We ran MACE-MPA-0 (machine-learned potential) on Hg3WN4 in I-42m and found that its cell volume per atom is 16.6 Å³/atom.

When In2CdCu2Se5 in Cm, no. 8 (-1.6% biaxial strain in the (001) plane) is calculated with PBEsol, the cell volume per atom is 24.6 Å³/atom.

When Ni3Co in P63/mmc (-2.4% biaxial strain in the (0001) plane) is calculated with EAM (force field), the cell volume per atom is 10.6 Å³/atom.

We ran r2SCAN on WNiSe4 in P2/c, no. 13 and found that its cell volume per atom is 19.2 Å³/atom.

In experiments on ZnBa2O3 (C2/c), the volume is 17.36 Å³/atom (diffraction). We ran PBEsol+D3(BJ) on ZnBa2O3 in Immm, no. 71 and found that its cell volume per atom is 16.8 Å³/atom.

We ran PBEsol on Ba2PtPdGe4 in Amm2 and found that its cell volume per atom is 22.7 Å³/atom.

When Si (Fd-3m) is measured, the volume is 20.02 Å³/atom (298 K, diffraction). When simple cubic elemental silicon is calculated with LDA, the cell volume per atom is 15.8 Å³/atom.

When fcc argon (at 8 GPa) is calculated with LDA, the cell volume per atom is 21.2 Å³/atom.

When Zr2BP in Cmcm is calculated with MS1, the cell volume per atom is 16.4 Å³/atom.

In experiments on unstrained Zr3GeO8 (I-42m), the volume is 10.91 Å³/atom (diffraction). We ran HSE06 on Zr3GeO8 in I-42m (-1.6% uniaxial strain along [001]) and found that its cell volume per atom is 10.8 Å³/atom.

When Au5Cu in P-62m is calculated with r2SCAN, the cell volume per atom is 16.7 Å³/atom.

We ran PBEsol on Na5HF4 in C2/m, no. 12 and found that its cell volume per atom is 12.7 Å³/atom.